DFT results

GGA-PBEsol run on ordered Si₀.₅Ge₀.₅ [Imm2] finished: shear modulus (Hill average) = 40.51 GPa, Young's modulus (Hill average) = 102.7 GPa, Poisson's ratio (Hill average) = 0.268, Vickers hardness (empirical estimate) = 6.117 GPa, longitudinal speed of sound in a polycrystal = 5.860 km/s, transverse speed of sound in a polycrystal = 3.300 km/s
GGA-PBEsol run on cubic calcium fluoride (remark: without LO-TO splitting) finished: highest zone-center phonon frequency = 319 cm-1; vs experiment: highest zone-centre phonon = 323 cm⁻¹ (fluorite, single crystal, 300 K, Raman spectroscopy)
RPBE run on zinc-blende indium phosphide, -1.5% (001) biaxial strain finished: mean electron effective mass = 0.04 m_e; vs experiment: unstrained InP (F-43m): electron mass = 0.077 m_e (conductivity)
r²SCAN run on HfRuTi₂N₄ [P4mm] finished: volume = 10.2 Å³/atom
GW (G0W0@PBE) run on antifluorite Na2Se [Fm-3m], +3% uniaxial strain along [001], other dimensions held finished: computed smallest direct gap = 3.506 eV
GGA-PBEsol run on InAuAgSb [P3m1] finished: volume = 22.5 Å³/atom
RPBE+D3 run on sphalerite zinc selenide, -0.8% axial strain in the [001] direction finished: volume = 22.9 Å³/atom; vs experiment: unstrained ZnSe (F-43m): volume = 22.76 Å³/atom (diffraction)
r²SCAN run on BeZnSe₂ [R3m], under biaxial strain of +1.5% in the (0001) plane, other dimensions fixed finished: hole mass (harmonic mean over directions) = 0.366 m_e, energy relative to the unstrained cell = 4.390 meV/atom, mean in-plane stress, positive in tension = 2.423 GPa